{"formula": "wurtzite BP", "sg": "P63mc", "measured": "BP (cubic, F-43m): formation enthalpy -27.6 kcal/mol (298 K)", "xc": "PBE+D3", "formation energy per atom [eV per atom]": -0.45}
{"formula": "SrGaSiH", "sg": "P3m1", "xc": "r2SCAN meta-GGA", "computed energy gap [eV]": 0.74}
{"formula": "VNbCN", "sg": "Pmm2", "xc": "DFT (PBEsol)", "volume [A^3/atom]": 9.8}
{"formula": "MgZnTe2", "sg": "P3m1", "xc": "DFT (PBEsol)", "lowest q = 0 optical phonon frequency ν_opt (minus sign if imaginary) [cm-1]": 36.53, "lattice thermal conductivity (κ_xx + κ_yy + κ_zz)/3 at 300 K [W m-1 K-1]": 7.487, "in-plane (⊥ c) lattice thermal conductivity at 300 K [W m-1 K-1]": 7.778, "c-axis κ_lat at 300 K [W m-1 K-1]": 6.905, "κ_l,avg (300 K, no isotope scattering) [W m-1 K-1]": 7.708}
{"formula": "C54 TiSi2", "sg": "Fddd", "measured": "plasma energy 4.2 eV (Drude fit to optical constants)", "xc": "r2SCAN meta-GGA", "near-Fermi-level density of states (DOS, window half-width ≈ 0.2 eV) [states/eV per atom]": 0.342, "free-carrier plasma energy averaged over all directions [eV]": 5.348, "orientation-averaged ρλ product [10⁻¹⁶ Ω m²]": 11.97}
{"formula": "rutile GeO2", "sg": "P42/mnm", "case": "(001) in-plane biaxial strain of +0.5%", "measured": "unstrained GeO2 (P42/mnm): C33 599.4 GPa (single crystal, ultrasonics), C44 161.5 GPa (single crystal, ultrasonics); unstrained GeO2 (rutile, P42/mnm): longitudinal speed of sound 8.56 km/s (293 K, Hill average of single-crystal elastic constants, ultrasonic pulse); unstrained GeO2 (tetragonal, P42/mnm): Poisson's ratio 0.26 (isotropic average)", "xc": "DFT (PBEsol)", "C33 [GPa]": 537.5, "C44 [GPa]": 139.2, "strain-induced change in total energy [meV atom⁻¹]": 0.429, "half-trace of the in-plane stress tensor (compression negative) [GPa]": 1.730, "polycrystalline Poisson's ratio ν (Hill average)": 0.250, "polycrystalline longitudinal elastic wave velocity v_l [km s⁻¹]": 8.029}
{"formula": "A15 Nb3Ga", "case": "with the lattice vectors of Nb3Sb", "xc": "r2SCAN meta-GGA", "mean distance to the closest neighbouring atom [Å]": 2.718, "mean Ga-site bond distance (CN = 12) [Å]": 2.952}
{"formula": "AuAg2Sb", "sg": "P3m1", "xc": "DFT-LDA", "near-Fermi-level density of states (DOS, window half-width ≈ 0.2 eV) [states/eV per atom]": 0.308}
{"formula": "InAl2PAs2", "sg": "P3m1", "xc": "DFT (PBEsol)", "remark": "doubtful", "m_e* [m0]": 0.34}
{"formula": "zincblende InSb", "sg": "F-43m", "case": "pressure: 4 GPa", "measured": "InSb (zincblende, F-43m) at ambient pressure: bulk modulus 47 GPa", "xc": "DFT (PBEsol)", "bulk modulus K [GPa]": 61}
{"formula": "HfWRuC", "sg": "P-6m2", "xc": "r2SCAN meta-GGA", "volume [A^3/atom]": 13.8}
{"formula": "CaWO4", "sg": "I41/a", "measured": "volume 13.03 Å³/atom (diffraction)", "xc": "DFT (PBE)", "volume [A^3/atom]": 13.4}